Computed values

crystal; symmetry; system; method; remark; result; measured
TiNb4C2N3; R-3m; pressure: 7.5 GPa; r²SCAN; -; D(E) averaged from about 0.2 eV below to about 0.2 eV above E_F 0.367 states/eV per atom; -
TiVO4; -; sheet, biaxially strained in plane by +0.8%; PBEsol; -; "D(E) averaged from about 0.2 eV below to about 0.2 eV above E_F 0.571 states/eV per atom; spin polarization near the Fermi level 99.87 %; largest local spin magnetic moment μ_spin 0.765 μB; strain-induced change in total energy 1.689 meV atom⁻¹; avg. in-plane σ_2D (tension > 0) 1.422 N/m"; -
PtTl4; Im-3m; -; r²SCAN; doubtful; D(E) averaged from about 0.2 eV below to about 0.2 eV above E_F 0.635 states/eV per atom; -
ordered MnSi0.25Ge0.75; R3; -1.5% equibiaxial strain in (11-20); PBE; -; "D(E) averaged from about 0.2 eV below to about 0.2 eV above E_F 0.688 states/eV per atom; spin polarization near the Fermi level 6.37 %; largest local spin magnetic moment μ_spin 1.972 μB; strain-induced change in total energy 5.073 meV atom⁻¹; average in-plane normal stress (+ tensile, − compressive) -3.848 GPa"; -
GePbCSn; Pmm2; -; PBEsol; -; "D(E) averaged from about 0.2 eV below to about 0.2 eV above E_F 0.285 states/eV per atom; mean Fermi speed 6.445 10⁵ m/s"; -
Pb2NI; R-3m; -; LDA; -; D(E) averaged from about 0.2 eV below to about 0.2 eV above E_F 0.147 states/eV per atom; -
ZrMoN2; P-3m1; constrained to the TiMoN2 lattice; revPBE; -; "D(E) averaged from about 0.2 eV below to about 0.2 eV above E_F 0.298 states/eV per atom; mean Fermi speed 3.910 10⁵ m/s"; -
FeI2 (iron(II) iodide); -; sheet, uniaxial ε = +2% along the shortest lattice translation; LDA; -; "D(E) averaged from about 0.2 eV below to about 0.2 eV above E_F 1.345 states/eV per atom; spin polarization near the Fermi level -96.19 %; largest local spin magnetic moment μ_spin 3.234 μB"; -
IrCo2; I4/mcm; -; PBE; -; "D(E) averaged from about 0.2 eV below to about 0.2 eV above E_F 1.390 states/eV per atom; spin polarization near the Fermi level -35.97 %; largest local spin magnetic moment μ_spin 1.619 μB"; -
Ag3In2Sn; P4/mmm; +2.25% uniaxial strain along [100], other dimensions held; LDA; doubtful; "D(E) averaged from about 0.2 eV below to about 0.2 eV above E_F 0.370 states/eV per atom; strain-induced change in total energy 3.128 meV atom⁻¹"; -
Pb3SiGe4; P3m1; -; r²SCAN; -; D(E) averaged from about 0.2 eV below to about 0.2 eV above E_F 0.103 states/eV per atom; -
CoCu3Al5; P2/m; -; r²SCAN; -; "D(E) averaged from about 0.2 eV below to about 0.2 eV above E_F 0.313 states/eV per atom; spin polarization near the Fermi level -16.24 %; largest local spin magnetic moment μ_spin 1.646 μB"; -
breithauptite (nickel antimonide); P6_3/mmc; +2% equibiaxial strain in (0001); PBEsol+SOC; -; "D(E) averaged from about 0.2 eV below to about 0.2 eV above E_F 0.594 states/eV per atom; mean Fermi speed 5.395 10⁵ m/s"; -
Hf2AlTiC4; Pmmm; uniaxial strain ∥ [100]: +1%; LDA; -; "D(E) averaged from about 0.2 eV below to about 0.2 eV above E_F 0.329 states/eV per atom; strain-induced change in total energy 1.152 meV atom⁻¹; uniaxial tensile stress (negative in compression) 3.607 GPa"; -
Mn2CoAgSb2; R3m; -2% uniaxial strain along [11-20]; PBE; -; "D(E) averaged from about 0.2 eV below to about 0.2 eV above E_F 0.338 states/eV per atom; spin polarization near the Fermi level 70.11 %; largest local spin magnetic moment μ_spin 3.842 μB; strain-induced change in total energy 1.648 meV atom⁻¹; uniaxial tensile stress (negative in compression) -1.381 GPa"; -
Co (cobalt); Fm-3m; -; AM05; -; "D(E) averaged from about 0.2 eV below to about 0.2 eV above E_F 1.113 states/eV per atom; mean Fermi speed 3.878 10⁵ m/s; spin polarization near the Fermi level -72.88 %; largest local spin magnetic moment μ_spin 1.700 μB"; Co (cubic close-packed (fcc), nanocrystalline, Fm-3m): ordered moment = 1.8 μB (film, 21.6 nm, for Co, 300 K, SQUID magnetometry)
Ba2ZrTaO6; P4/mmm; uniaxial strain ∥ [100]: -2%; PBE; -; "D(E) averaged from about 0.2 eV below to about 0.2 eV above E_F 0.196 states/eV per atom; strain-induced change in total energy 5.529 meV atom⁻¹; uniaxial tensile stress (negative in compression) -6.118 GPa"; -
NiAgCu2; P2_1/m; -; r²SCAN; -; D(E) averaged from about 0.2 eV below to about 0.2 eV above E_F 0.499 states/eV per atom; -
TaMoN2; P4/mmm; -; TPSS; -; D(E) averaged from about 0.2 eV below to about 0.2 eV above E_F 0.549 states/eV per atom; -
IrO2 (iridium oxide); P4_2/mnm; -; PBEsol; -; "D(E) averaged from about 0.2 eV below to about 0.2 eV above E_F 0.468 states/eV per atom; shear modulus (VRH average) 104.8 GPa; Young's modulus (Voigt–Reuss–Hill average) 281.5 GPa; C11 334.4 GPa; C12 280.5 GPa; C13 217.2 GPa"; -
Ti3AlC; Pm-3m; -; PBEsol; -; D(E) averaged from about 0.2 eV below to about 0.2 eV above E_F 0.603 states/eV per atom; -
CoNi2Sn6; Immm; -; LDA; -; D(E) averaged from about 0.2 eV below to about 0.2 eV above E_F 0.409 states/eV per atom; -
ordered In0.6Ga0.4Sb; R3m; -1.5% equibiaxial strain in (0001); PBEsol; doubtful; D(E) averaged from about 0.2 eV below to about 0.2 eV above E_F 0.029 states/eV per atom; -
InAs; P63/mmc; -; r²SCAN; -; "D(E) averaged from about 0.2 eV below to about 0.2 eV above E_F 0.353 states/eV per atom; mean Fermi speed 7.304 10⁵ m/s; energy relative to wurtzite 281.8 meV atom⁻¹"; -
B20 PtAl; P2_13; -; PBE; -; D(E) averaged from about 0.2 eV below to about 0.2 eV above E_F 0.179 states/eV per atom; -
orthorhombic PtSi; Pnma; -3.6% biaxial strain in the (001) plane; r²SCAN; -; "D(E) averaged from about 0.2 eV below to about 0.2 eV above E_F 0.253 states/eV per atom; strain-induced change in total energy 37.39 meV atom⁻¹; average in-plane normal stress (+ tensile, − compressive) -11.29 GPa"; -
Ta2TiVC4; P2/m; -; PBEsol; -; D(E) averaged from about 0.2 eV below to about 0.2 eV above E_F 0.398 states/eV per atom; -
HfNb3N4; R-3m; pressure: 4 GPa; AM05; -; D(E) averaged from about 0.2 eV below to about 0.2 eV above E_F 0.389 states/eV per atom; -
Co6ZnGeC2; P4/mmm; -; PBE; -; D(E) averaged from about 0.2 eV below to about 0.2 eV above E_F 0.572 states/eV per atom; -
NiAg; R-3m; -; MS2; doubtful; D(E) averaged from about 0.2 eV below to about 0.2 eV above E_F 1.001 states/eV per atom; -
B2 LuAu; Pm-3m; constrained to the YAu lattice; PBEsol; -; "D(E) averaged from about 0.2 eV below to about 0.2 eV above E_F 0.496 states/eV per atom; mean Fermi speed 7.032 10⁵ m/s; shear modulus (VRH average) 34.80 GPa; Young's modulus (Voigt–Reuss–Hill average) 91.24 GPa; C11 123.0 GPa; C12 59.06 GPa"; -
TaGa3; I4/mmm; pressure: 9 GPa; PW91; -; D(E) averaged from about 0.2 eV below to about 0.2 eV above E_F 0.178 states/eV per atom; -